According to DFT (PBEsol), Al4PAs2Sb [R3m] (at 6 GPa) has a volume of 22.1 Å³/atom.

According to DFT (r2SCAN), Mg2ZrCu [P4/mmm] has a volume of 18.7 Å³/atom.

According to hybrid DFT (HSE06), RaAuSeF [P4/nmm] (-0.5% biaxial strain in the (110) plane) has a volume of 23.5 Å³/atom.

According to PET-MAD-S 1.6 (machine-learned potential), FrTl2NbSe2S2 [Fmm2, #42] has a volume of 33.7 Å³/atom.

According to DFT (PBEsol), NaMgP [R-3m, #166] has a volume of 21.4 Å³/atom.

According to hybrid DFT (HSE06), WAu5 [Cmmm, #65] has a volume of 17.2 Å³/atom.

At the PET-OMat-S (machine-learned potential) level, Ti6TaMoGe4 [C2/m] shows a volume of 16.0 Å³/atom.

At the PET-OMat-S+D3(BJ) (machine-learned potential) level, KSnSb [R3m] shows a volume of 35.9 Å³/atom. Measurements on KSnSb (P63mc) find a volume of 35.89 Å³/atom (diffraction).

At the MS2 level, hexagonal MoP shows a volume of 14.4 Å³/atom. Experimentally, it has a volume of 14.35 Å³/atom (diffraction).

According to DFT (r2SCAN), Sc2Se [P4/nmm, #129] has a volume of 22.2 Å³/atom.

At the DFT (r2SCAN) level, Mg2CdZn2O5 [R-3m, #166] shows a volume of 10.2 Å³/atom.

According to DFT-LDA, GaAlAs2 [Cm, #8] has a volume of 22.3 Å³/atom.